First-principles data

[r2SCAN] MgPo (F4̄3m), temperature: 300: lattice thermal conductivity along the c axis at 300 K (BTE, r2SCAN) = 10.25 W/m·K
[r2SCAN] IrPTe (Pca2₁), temperature: 300: lattice thermal conductivity along the c axis at 300 K (BTE, r2SCAN) = 33.90 W/m·K, r2SCAN isotope effect P = (κ_pure − κ_nat)/κ_nat on the lattice thermal conductivity at 300 K = 9.9 %
[r2SCAN] Ga3Rh5O12 (P1), temperature: 300: lattice thermal conductivity along the c axis at 300 K (BTE, r2SCAN) = 17.79 W/m·K
[r2SCAN+rVV10] cadmium zinc antimonide (CdZnSb₂) (Pca2₁), temperature: 300: lattice thermal conductivity along the c axis at 300 K (BTE, r2SCAN) = 0.66 W/m·K
[r2SCAN] LaGaB₂O₆ (R3̄), temperature: 300: lattice thermal conductivity along the c axis at 300 K (BTE, r2SCAN) = 3.30 W/m·K
[r2SCAN] argutite (GeO₂), temperature: 300, grain: 5: lattice thermal conductivity along the c axis at 300 K (BTE, r2SCAN) = 62.23 W/m·K; vs measured: GeO2 (P42/mnm): thermal conductivity 52.9 W/(m K) (film, 1100 nm, along c, 300 K, time-domain thermoreflectance)
[r2SCAN+rVV10] BP (P63mc), temperature: 300: lattice thermal conductivity along the c axis at 300 K (BTE, r2SCAN) = 310.52 W/m·K; vs measured: BP (F-43m): thermal conductivity 350 W/(m K) (300 K)
[r2SCAN] BeAl2S4 (Fd-3m), temperature: 300: lattice thermal conductivity along the c axis at 300 K (BTE, r2SCAN) = 14.25 W/m·K
[r2SCAN] vanadium iron nickel germanide (V₂FeNiGe₂) (P4̄m2), temperature: 300: lattice thermal conductivity along the c axis at 300 K (BTE, r2SCAN) = 21.62 W/m·K, r2SCAN isotope effect P = (κ_pure − κ_nat)/κ_nat on the lattice thermal conductivity at 300 K = 6.7 %
[r2SCAN+rVV10] c-BAs, temperature: 300: lattice thermal conductivity along the c axis at 300 K (BTE, r2SCAN) = 1424.94 W/m·K; vs measured: thermal conductivity 1200 W/(m K) (zincblende, single crystal, two-step CVT growth)
[r2SCAN] Be₂SiO₄ (I4̄2d), temperature: 300: lattice thermal conductivity along the c axis at 300 K (BTE, r2SCAN) = 84.30 W/m·K
[r2SCAN] beryllium arsenide (BeAs₂) (C2/c), temperature: 300: lattice thermal conductivity along the c axis at 300 K (BTE, r2SCAN) = 41.59 W/m·K
[r2SCAN] W₂TaKSi₆N₁₂ (P6̄2m), temperature: 300: lattice thermal conductivity along the c axis at 300 K (BTE, r2SCAN) = 1.88 W/m·K
[r2SCAN+rVV10] MgSb₂Te₂Se₂ (R3̄m), temperature: 300: lattice thermal conductivity along the c axis at 300 K (BTE, r2SCAN) = 0.63 W/m·K
[r2SCAN] ZrGeO₄ (I4₁/amd), temperature: 300: lattice thermal conductivity along the c axis at 300 K (BTE, r2SCAN) = 15.72 W/m·K, r2SCAN lattice thermal conductivity to linear CTE ratio κL/α at 300 K = 5.30 MW/m
[r2SCAN] magnesium cobalt oxide (MgCo₂O₄) (Fd3̄m), temperature: 300, grain: 2000: lattice thermal conductivity along the c axis at 300 K (BTE, r2SCAN) = 64.19 W/m·K
[r2SCAN] AlF3 (Fd-3m), temperature: 300: lattice thermal conductivity along the c axis at 300 K (BTE, r2SCAN) = 13.97 W/m·K; vs measured: AlF3 (phase not stated): thermal conductivity 0.31 W/(m K) (cross-plane, 0.194-0.544 um film on sapphire)
[r2SCAN] HfGeO4 (I41/amd), temperature: 300: lattice thermal conductivity along the c axis at 300 K (BTE, r2SCAN) = 14.31 W/m·K, r2SCAN lattice thermal conductivity to linear CTE ratio κL/α at 300 K = 4.68 MW/m
[r2SCAN] MgGeN2 (I-42d), temperature: 300: lattice thermal conductivity along the c axis at 300 K (BTE, r2SCAN) = 70.88 W/m·K
[r2SCAN] Hf₃CO₄ (Cmcm), temperature: 300: lattice thermal conductivity along the c axis at 300 K (BTE, r2SCAN) = 15.65 W/m·K
[r2SCAN] Be4SiO3N2 (I-4m2), temperature: 300, grain: 20: lattice thermal conductivity along the c axis at 300 K (BTE, r2SCAN) = 95.39 W/m·K
[r2SCAN] magnesium beryllium selenide (MgBeSe₂) (I4̄2d), temperature: 300, grain: 20: lattice thermal conductivity along the c axis at 300 K (BTE, r2SCAN) = 17.26 W/m·K
[r2SCAN] BeCu₂SiS₄ (Pmn2₁), temperature: 300: lattice thermal conductivity along the c axis at 300 K (BTE, r2SCAN) = 10.01 W/m·K
[r2SCAN] sodium copper hafnium oxide (NaCu₃Hf₂O₆) (C2/m), temperature: 300: lattice thermal conductivity along the c axis at 300 K (BTE, r2SCAN) = 9.58 W/m·K